Computed values

formula  symmetry  system  functional  remark  result  measured
TaSi<sub>2</sub>C<sub>3</sub> (11-20)  P3m1  4.2 Å slab  r2SCAN meta-GGA  -  electron work function 4.53 eV  -
sodium aluminum lead oxide (NaAlPb<sub>2</sub>O<sub>6</sub>)  R3  -  DFT (PBEsol)  -  theoretical band-gap energy 0.65 eV  -
molybdenum germanide (MoGe)  P2<sub>1</sub>3  -  DFT (PBEsol)  -  theoretical band-gap energy 0.00 eV  -
C-type Y<sub>2</sub>O<sub>3</sub>  -  P-on-O substitution, 1-in-24 replacement  r2SCAN meta-GGA  -  total magnetization of the cell 1 μB; maximum local spin moment 0.382 μB  -
intermetallic MgNi<sub>2</sub>In (10-10)  P6<sub>3</sub>/mmc  7.4 Å slab  HSEsol  -  electron work function 4.42 eV  -
MoTe2  P-6m2  sheet, 2 layers  HSE06 hybrid DFT  -  theoretical smallest direct gap 1.475 eV; hole eff. mass (directional harmonic avg.) 0.555 m0  bulk MoTe2 (P63/mmc): smallest direct gap 1.03 eV (room-temperature photoluminescence)
purple plague (AuAl2)  Fm-3m  Hf substituting for Au, 12.5% Hf  TM  doubtful: the k-mesh, or the interpolation on it, may be too coarse  near-Fermi-level density of states (DOS, window half-width ≈ 0.4 eV) 0.317 states/eV per atom  -
BN  P-6m2  neutral missing B atom (site 2 of 2), 48-atom supercell, B-rich conditions  rVV10  -  formation enthalpy 9.75 eV  -